Simulation summary

Within HSE06, Ir$_2$Ni$_4$In$_2$BC in I4/mmm is found to have a computed energy band gap of 0.00 eV.
M-YTaO$_4$ in C2/c was studied in PBEsol, where its computed energy band gap equals 4.03 eV. Measurements on it find a band gap of 5.0 eV (transmittance).
Within PBEsol, AuB in I4/mmm is found to have a computed energy band gap of 0.00 eV.
AlPbP in P3m1 was studied in PBEsol, where its computed energy band gap equals 0.00 eV.
Within M06-HF, B2NP in Pmc21 is found to have a computed energy band gap of 6.32 eV.
Within PBEsol, SnO2 in P1 is found to have a computed energy band gap of 2.32 eV. When SnO2 (rutile, P42/mnm) is measured, the band gap is 3.8 eV (powder, UV-vis-NIR diffuse reflectance).
Within HSE06, RbCuC2 in P4/mmm is found to have a computed energy band gap of 3.17 eV.
Within r²SCAN+rVV10, W2TiSi2C5 in R3m (+2% uniaxial strain along [0001]) is found to have a computed energy band gap of 0.00 eV.
ordered Zn$_{0.5}$Hg$_{0.5}$Se$_{0.25}$Te$_{0.75}$ in P3m1 was studied in rev-vdW-DF2, where its computed energy band gap equals 0.00 eV.
Within optB86b-vdW, SrCa$_5$Te$_6$ in C2/m is found to have a computed energy band gap of 1.57 eV.
MoSi$_5$C$_6$ in P3m1 was studied in AM05, where its computed energy band gap equals 0.00 eV.
Cs$_2$Ni$_2$CoS$_4$ in Fmmm was studied in HSE06, where its computed energy band gap equals 2.31 eV.